{"compound": "W2BaO4", "space_group": "I4_1/amd", "method": "hybrid DFT (HSE06)", "computed bandgap energy [eV]": 0.00}
{"compound": "MnAu2Ga", "space_group": "Fm-3m", "method": "DFT (r2SCAN)", "total magnetic moment per atom [Bohr magnetons per atom]": 1.06}
{"compound": "ZnS2C2Se6F6", "space_group": "R-3", "system": "at 2 GPa", "method": "HSE06+D3(BJ)", "computed bandgap energy [eV]": 0.36}
{"compound": "Ga4In3SbAs6", "space_group": "R3m", "system": "-2% biaxial strain in the (0001) plane", "method": "DFT (r2SCAN)", "ε⊥ (normal to the (0001) plane) [%]": 1.018}
{"compound": "baddeleyite-type TiO2", "space_group": "P21/c", "system": "+3% uniaxial strain along [010]", "expt.": "unstrained TiO2 (P21/c): volume = 8.68 Å³/atom (diffraction)", "method": "hybrid DFT (HSE06)", "average volume per atom [Å^3/atom]": 9.7}
{"compound": "IrMn3Hf2", "space_group": "R-3m", "system": "spins 120° order", "method": "DFT-PBEsol", "electronic density of states near the Fermi level (within about 0.2 eV) [states/eV per atom]": 1.172, "maximum local spin moment [Bohr magnetons]": 1.263, "relative total energy (ferromagnetic start = 0) [meV per Mn atom]": -17.59}
{"compound": "NiCoRu2Si4", "space_group": "Cmmm", "system": "+1% biaxial strain in the (010) plane", "method": "DFT-PBEsol", "remark": "doubtful: the average over energy may be far from the value at the Fermi level itself, and can even change the other way", "electronic density of states near the Fermi level (within about 0.2 eV) [states/eV per atom]": 0.658}
{"compound": "G-phase Al12Mn", "system": "+1.5% uniaxial strain along [111], other dimensions held", "method": "MS-PBEl", "electronic density of states near the Fermi level (within about 0.4 eV) [states/eV per atom]": 0.279}
{"compound": "NiPtAg4Cu10", "space_group": "Pm", "system": "+1.5% uniaxial strain along [001]", "method": "DFT-PBEsol", "average volume per atom [Å^3/atom]": 13.1}
{"compound": "ReCaF6", "space_group": "R-3", "system": "-2.4% uniaxial strain along [0001], other dimensions held", "method": "DFT-PBEsol", "average distance from each atom to its closest neighbor [Å]": 1.988, "shortest F–X distance (X in the first shell) [Å]": 1.952, "maximum distance from F to its first-shell neighbors [Å]": 1.952}
{"compound": "Mg2ZrTaN4", "space_group": "Imma", "system": "Imma order with 62% unlike pairs", "method": "PET-OMat-S (machine-learned potential)", "E_f [eV atom⁻¹]": -1.26}
{"compound": "ordered ZnPbAs1.5P0.5", "space_group": "C2", "method": "AM05", "computed bandgap energy [eV]": 0.00}